DFT results

1. YTeI [Pmmn]: PET-OMAD-S+D3(BJ) (machine-learned potential) average volume per atom 33.9 Å^3/atom
2. Ti2NbAl5 [I4/mmm]: PET-OMAD-S (machine-learned potential) average volume per atom 15.6 Å^3/atom
3. iodine chloride [P21/c, no. 14]: MACE-MPA-0+D3(BJ) (machine-learned potential) average volume per atom 35.5 Å^3/atom [measured: volume = 35.72 Å³/atom (diffraction)]
4. TaRh2 [Cmcm]: MS-B86bl average volume per atom 14.9 Å^3/atom
5. BaSr2InO [P4/mmm, no. 123]: LDA average volume per atom 27.6 Å^3/atom
6. Cd2HgZnS4 [Amm2, no. 38]: Stillinger-Weber (force field) average volume per atom 23.6 Å^3/atom
7. Cs2PbCl2At2 [I4/mmm, no. 139], pressurized to 3 GPa: rSCAN average volume per atom 39.5 Å^3/atom
8. Hg3Cu [Pm-3m, no. 221]: r2SCAN+SOC average volume per atom 19.5 Å^3/atom
9. Rb2LiZrOF5 [I4mm, no. 107]: AM05 average volume per atom 15.8 Å^3/atom
10. Mg4YSc3Ir2 [Amm2], -2.25% biaxial strain in the (010) plane: r2SCAN average volume per atom 21.1 Å^3/atom
11. vanadium(V) fluoride [Cc, no. 9], pressurized to 1 GPa: MACE-MPA-0+D3(BJ) (machine-learned potential) (remark: doubtful: it relaxed to a cell whose proportions differ from the given one's by over 8%) average volume per atom 16.5 Å^3/atom [measured: VF5 (Pnma) at ambient pressure: volume = 14.16 Å³/atom (diffraction)]
12. InAl5P4As2 [P3m1, no. 156]: LDA average volume per atom 21.5 Å^3/atom
13. Hf2SnS2Se4 [P3m1, no. 156], ε_biax = -1.5% in the (0001) plane: rVV10 average volume per atom 24.6 Å^3/atom
14. Ta3NbCo4Ge4 [P-43m, no. 215]: LDA average volume per atom 14.6 Å^3/atom
15. VInSbF6 [P3, no. 143], ε_biax = +1% in the (0001) plane: rVV10 average volume per atom 16.5 Å^3/atom
16. chalcopyrite zinc germanium diarsenide [I-42d, no. 122]: PET-MAD-S 1.6 (machine-learned potential) average volume per atom 22.6 Å^3/atom [measured: volume = 22.40 Å³/atom (diffraction)]
17. Mg2Cu3Sb [R-3m, no. 166]: PBEsol average volume per atom 16.1 Å^3/atom
18. AlIn3P3Sb [Pm], -2.4% uniaxial strain along [100]: r2SCAN average volume per atom 26.2 Å^3/atom
19. YAg [Pm-3m, no. 221]: LDA average volume per atom 22.1 Å^3/atom [measured: volume = 23.52 Å³/atom (diffraction)]
20. ScRuCo2C [P4/mmm, no. 123], ε_biax = -2% in the (001) plane: HSE06 (remark: doubtful) average volume per atom 11.7 Å^3/atom
21. GaAl2N2P [P3m1, no. 156], -0.75% uniaxial strain parallel to [11-20]: LDA average volume per atom 13.3 Å^3/atom
22. LiAgCu [Imm2, no. 44]: PBEsol average volume per atom 13.8 Å^3/atom
23. ordered Si0.5Ge0.25Sn0.25 [Fmm2, no. 42]: LDA average volume per atom 25.1 Å^3/atom
24. 2H-YCuO2 [P63/mmc, no. 194], ε_biax = -1% in the (0001) plane: MACE-MPA-0 (machine-learned potential) average volume per atom 15.7 Å^3/atom
25. Cs2SiF6 [Fm-3m]: WC average volume per atom 17.9 Å^3/atom [measured: volume = 19.52 Å³/atom (diffraction)]
26. PtAl4Sn [P4/mmm, no. 123]: PBEsol average volume per atom 19.7 Å^3/atom
27. CoPt3 [Pm-3m], +1.5% biaxial strain in the (001) plane: r2SCAN average volume per atom 14.7 Å^3/atom [measured: unstrained CoPt3 (Pm-3m): volume = 14.06 Å³/atom (diffraction)]
28. TaRhPtCu [F-43m, no. 216]: HISS average volume per atom 14.5 Å^3/atom
29. Ta3Mn3Ir3Al2Tl [Imm2, no. 44], ε_biax = -0.75% in the (001) plane: HSE06 average volume per atom 14.5 Å^3/atom
30. In4NSbAs2 [Pm, no. 6]: PBEsol average volume per atom 25.7 Å^3/atom
31. HgSn3S2Te2 [Cm, no. 8]: HISS average volume per atom 31.0 Å^3/atom
32. Ba2SrZn [Cmm2, no. 35]: r2SCAN average volume per atom 46.6 Å^3/atom